Computed values

Within r²SCAN, orthorhombic As₃SbY₄ in Cmmm is found to have an atomic volume of 26.0 Å^3/atom.

Within PET-OMat-S (machine-learned potential), ZnSiN2 in R3m is found to have an E_form of -0.53 eV/atom.

Within GFN1-xTB (tight binding), rutile O₂Ru (+3% (110) biaxial strain) is found to have an atomic volume of 11.0 Å^3/atom. Experimentally, unstrained O2Ru (P42/mnm) has a volume of 10.46 Å³/atom (diffraction).

Within r²SCAN, Zn5S3SeTe in R3m (+3% biaxial strain in the (10-10) plane) is found to have a lowest Γ-point phonon frequency excluding acoustic modes (imaginary reported as negative) of 37.28 cm-1.

Within PBEsol, Cs2ThI2Br4 in C2/m is found to have a transverse elastic wave velocity in the polycrystal of 0.780 km s⁻¹ and a Debye temperature (elastic) of 76.07 K.

cubic AsCaNa in F4̄3m was studied in PBEsol, where its atomic volume equals 27.1 Å^3/atom.

TlGaSSe in C2/m (+3% uniaxial strain along [100], other dimensions held) was studied in r²SCAN+rVV10, where its total energy per atom referenced to zero strain equals 5.854 meV/atom and its applied uniaxial stress (σ > 0 for tension) equals 2.467 GPa.

Li2MgBr4 in Cmmm was studied in r²SCAN, where its atomic volume equals 23.7 Å^3/atom.

Within PBEsol+SOC, hcp Co in P6₃/mmc is found to have a DOS within ~0.4 eV of EF of 1.005 states/eV per atom, a largest on-site spin moment of 1.570 Bohr magnetons and a max. abs. orbital moment on a single atom of 0.071 Bohr magnetons. Measurements on it find an ordered moment of 1.71 μB (powder, for Co).

cubic AlFeMn₂ in F4̄3m was studied in PET-OMat-S (machine-learned potential), where its incompressibility equals 124 GPa.

Within r²SCAN+D3(BJ), monoclinic AlGa₂Te₃ in C2/m is found to have a lattice parameter along the a axis of 17.78 Å, a unit-cell parameter b of 4.091 Å, a lattice parameter c of 10.64 Å, a ρ_calc of 4.923 g/cm^3, a nearest-neighbor distance averaged over all atoms of 2.552 Å and a conventional-cell β of 106.6 degrees.

tetragonal AsBiY₂ in P4/nmm was studied in r²SCAN+SOC, where its DOS within ~0.2 eV of EF equals 0.198 states/eV per atom.